First-principles data

When ScNi₅Si₂ in Immm is calculated with DFT (r2SCAN) (remark: metallic, and in good metals electrons carry most of the heat), the bulk over shear modulus is 2.19, the longitudinal sound speed is 6.55 km/s, the transverse sound speed is 3.49 km/s, the mean sound speed is 3.90 km/s, the Debye temperature is 501 K and the minimum lattice thermal conductivity is 1.4 W/(m K).

When Pt₅Ga₂Al in Pbam is calculated with DFT (r2SCAN), the nearest neighbours (Pt–Al) is 2.52 Å and the nearest neighbours (Pt–Ga) is 2.59 Å.

When KLiPtCl₆ in P312 is calculated with r2SCAN+rVV10, the nearest neighbours (Pt–Cl) is 2.33 Å, the nearest neighbours (Li–Cl) is 2.51 Å and the nearest neighbours (K–Cl) is 3.08 Å.

We ran DFT (r2SCAN) on Y₂FeB₁₀ in Pbam and found that its nearest neighbours (B–B) is 1.66 Å, its nearest neighbours (Fe–B) is 2.06 Å and its nearest neighbours (Y–B) is 2.79 Å.

We ran DFT (r2SCAN) on V₂FeRuAs₂ in Pm and found that its net magnetic moment is 0.00 μB/atom.

When VGa₃ in I4/mmm is calculated with DFT (r2SCAN), the resistivity times mean free path along worst axis is 80.6 ×10⁻¹⁶ Ω m².

We ran DFT (r2SCAN) on zirconium phosphate sulfate in Pc and found that its nearest neighbours (S–O) is 1.46 Å, its nearest neighbours (P–O) is 1.52 Å and its nearest neighbours (Zr–O) is 1.99 Å.

When RbScPb in P4/nmm is calculated with r2SCAN shifted to the HSE06 gap, the refractive index at long wavelengths is 3.29, the electronic permittivity is 10.8, the refractive index at 589 nm is 3.50, the birefringence at long wavelengths is 0.581, the birefringence at 589 nm is 0.724 and the onset of direct absorption at 1 per μm is 1.19 eV.

When Ta₃GeC₂ in P6₃/mmc is calculated with DFT (r2SCAN), the absorption of a small sphere in water (400 to 700 nm) is 16 μm²/μm³ and the absorption of a small sphere in water (700 to 1350 nm) is 3.9 μm²/μm³.

When La₂Ni₃ZnSi₄ in P-4m2 is calculated with DFT (r2SCAN), the bulk modulus is 123 GPa.

We ran DFT (r2SCAN) on MoNi₉Ge₂ in P4/mmm and found that its width of hyperbolic range is 0.00 eV and its mean interband ε2 from 800 to 2500 nm is 56.

We ran DFT (r2SCAN) on Sr2PtZn in P21/m and found that its resistivity times mean free path along worst axis is 30.9 ×10⁻¹⁶ Ω m².

When Al5Si in Cmmm is calculated with DFT (r2SCAN), the mean Bader basin volume (Al) is 14.0 Å³ and the mean Bader basin volume (Si) is 23.1 Å³.

We ran r2SCAN+rVV10 on Pb5Bi2Te8 in P-3m1 and found that its formation energy is -0.41 eV/atom.

When Li₂PtPoO₆ in Pnn2 is calculated with r2SCAN shifted to the HSE06 gap, the refractive index at long wavelengths is 2.53, the electronic permittivity is 6.42, the refractive index at 589 nm is 3.10, the birefringence at long wavelengths is 0.489, the birefringence at 589 nm is 0.937 and the onset of direct absorption at 1 per μm is 1.90 eV.

When Ag2CuVTe4 in P-42m is calculated with r2SCAN+rVV10 shifted to the HSE06 gap, the refractive index at 589 nm (across c) is 3.03 and the refractive index at 589 nm (along c) is 3.93.

When IrPdAl₂ in Fm-3m is calculated with DFT (r2SCAN), the states at the Fermi level per eV per atom of its element (Ir 5d) is 0.57, the states at the Fermi level per eV per atom of its element (Pd 4d) is 0.32 and the states at the Fermi level per eV per atom of its element (Al 3p) is 0.23.

We ran DFT (r2SCAN) on Y₂Pt₆Si in R-3m and found that its states at Fermi level with spin-orbit coupling is 0.35 per eV per atom and its cohesive energy with spin-orbit coupling is 5.99 eV/atom.

When Ta₂VC₃ in C2/m is calculated with DFT (r2SCAN), the sizes of spin moments (with spin-orbit coupling, V) is 0.83 μB.

We ran DFT (r2SCAN) on MnAuZn₂ in Fm-3m and found that its interband ε2 (3 eV) is 12 and its interband ε2 (5 eV) is 7.0.

When hexagonal potassium antimonide is calculated with r2SCAN+rVV10, the electron mass (in the ab plane) is 0.20 m_e and the electron mass (along c) is 0.15 m_e.

When Ca₂Cu₂Sn in Immm is calculated with DFT (r2SCAN), the width of hyperbolic range is 0.00 eV and the mean interband ε2 from 800 to 2500 nm is 26.

We ran r2SCAN+rVV10 on CaSbAs in Cmcm and found that its states at the Fermi level per eV per atom of its element (Ca 3d) is 0.17, its states at the Fermi level per eV per atom of its element (Sb 5s) is 0.045, its states at the Fermi level per eV per atom of its element (Sb 5p) is 0.37, its states at the Fermi level per eV per atom of its element (As 4s) is 0.026 and its states at the Fermi level per eV per atom of its element (As 4p) is 0.30.

We ran DFT (r2SCAN) on Li2Sc2USe6 in C2/m and found that its mean electron effective mass is 4.70 m_e.

We ran DFT (r2SCAN) on HfNi₁₂Zn₃ in P4/mmm and found that its calculated band gap is 0.00 eV.

We ran DFT (r2SCAN) on Sr₃Cu₂Sn₄ in C2/m and found that its elastic constant (C46) is -2.5 GPa.

We ran r2SCAN+rVV10 on Li₂PbThCl₈ in P-1 and found that its electron density of states mass is 6.9 m_e, its effective density of conduction states at 300 K is 4.5e+20 per cm³, its distance to the next conduction band is 0.01 eV, its hole mass is 3.5 m_e, its hole density of states mass is 5.3 m_e and its effective density of valence states at 300 K is 3.1e+20 per cm³.

When Y₂Zr₄Ga₃N₃ in C2/c is calculated with DFT (r2SCAN), the states at the Fermi level is 0.36 per eV per atom.

When Ba3GeO in Imma is calculated with hybrid DFT (HSE06), the calculated least direct gap is 0.31 eV, the calculated band gap with spin-orbit coupling is 0.30 eV and the calculated least direct gap with spin-orbit coupling is 0.30 eV. Experimentally, Ba3GeO (Pnma) has an optical gap of 0.58 eV (at an unstated temperature, by diffuse reflectance, on a polycrystal). Experimentally, Ba3GeO (orthorhombic inverse perovskite, Pnma) has a band gap of 0.58 eV (ceramic, 300 K, diffuse reflectance).

We ran DFT (r2SCAN) on Hf₃Mo₂Au in P4/mmm and found that its unscreened plasma energy of free electrons is 4.74 eV, its least unscreened plasma energy over polarisations is 3.57 eV, its lowest plasmon is 13.35 eV, its plasmonic quality −ε1/ε2 at 633 nm is 0.22, its sunlight absorbed by an opaque piece is 39 % and its daylight through a 10 nm film is 33 %.

When Y₃Au₂Zn₄ in C2/m is calculated with DFT (r2SCAN), the interband ε2 (3 eV) is 5.5 and the interband ε2 (5 eV) is 7.9.

We ran DFT (r2SCAN) on Sr₃Ca₄Ag₄ in Immm and found that its volume is 33.1 Å³/atom.